First-principles data

We ran HSE06 on ordered Cs0.5K0.5CaBi (P4mm) and found that its average volume per atom is 43.7 Å³/atom.
When Ti3MoFe2 (P4/mmm) is calculated with r2SCAN, the average volume per atom is 13.8 Å³/atom.
We ran r2SCAN on URuB4 (Cmmm) and found that its average volume per atom is 10.0 Å³/atom.
We ran PET-OMAD-S (machine-learned potential) on BaSiSe3 (C2/m) and found that its average volume per atom is 27.9 Å³/atom.
When Fe3As (P63/mmc) is calculated with r2SCAN, the average volume per atom is 12.7 Å³/atom.
We ran PET-OMAD-S (machine-learned potential) on TiCu4 (Pnma) and found that its average volume per atom is 12.2 Å³/atom.
We ran r²SCAN+rVV10 on NiAgCu2 (I4/mmm) and found that its average volume per atom is 12.4 Å³/atom.
We ran MACE-MPA-0 (machine-learned potential) on SmCo2Si2 (I4/mmm) and found that its average volume per atom is 15.1 Å³/atom.
When CaMgAgAu4 (I-4m2) is calculated with BEEF-vdW, the average volume per atom is 20.8 Å³/atom.
When CuCd2InS4 (I-42m) is calculated with r2SCAN, the average volume per atom is 23.2 Å³/atom.
When Sc2SnO2 (I4/mmm) is calculated with PBEsol, the average volume per atom is 16.6 Å³/atom.
We ran PBEsol on LaAgSeTe (R-3m) and found that its average volume per atom is 28.2 Å³/atom.
We ran r2SCAN on SrHgPb (P63mc) and found that its average volume per atom is 30.5 Å³/atom.
We ran r2SCAN on Pd3Al (I4/mcm) and found that its average volume per atom is 14.6 Å³/atom.
We ran PBEsol on Ti4Sb4Te3Se (C2) and found that its average volume per atom is 21.9 Å³/atom.
We ran r2SCAN on TiNbCu (P4/nmm) and found that its average volume per atom is 15.5 Å³/atom.
We ran PBEsol on TaV3Pt8Ni4 (I222) and found that its average volume per atom is 13.6 Å³/atom.
When CdIrSn2 (Cmcm) is calculated with r2SCAN, the average volume per atom is 21.0 Å³/atom.
When Sc6ON4 (C2/m) is calculated with OFR2, the average volume per atom is 12.3 Å³/atom.
When Al2O3 (P63/mmc) is calculated with r2SCAN, the average volume per atom is 9.0 Å³/atom. As measured, Al2O3 (R-3c) has a volume of 8.47 Å³/atom (diffraction).
We ran r2SCAN on Hf2TiPd2Ni2As4 (Pm) and found that its average volume per atom is 16.4 Å³/atom.
When Ba5SnS6 (C2/m) is calculated with r2SCAN, the average volume per atom is 31.8 Å³/atom.
We ran r2SCAN on Sr2MgH6 (P-3m1) and found that its average volume per atom is 12.1 Å³/atom.
We ran r2SCAN on Y3Ag2Al (P4/mmm) and found that its average volume per atom is 23.7 Å³/atom.